Computed values

PET-OMAD-S (machine-learned potential) run on AgRuMo₄W₂ [#47] finished: lowest optical phonon at the zone centre (negative if imaginary) = 77.01 cm⁻¹
WC run on MnTlSn [I4mm] (remark: doubtful: it includes the strain energy of another functional's geometry) finished: formation energy = 0.3 eV per atom
MACE-MPA-0 (machine-learned potential) run on ZrGeO₄ (zirconium orthogermanate) [#65] finished: bulk modulus = 196 GPa [lab value: ZrGeO4 (I41/a): bulk modulus 238 GPa (high-pressure angle-dispersive powder X-ray diffraction)]
HSE06 run on CuAl₂ (copper dialuminide) [#11] finished: volume = 15 Å³ per atom [lab value: CuAl2 (I4/mcm): volume 14.96 Å³/atom (diffraction)]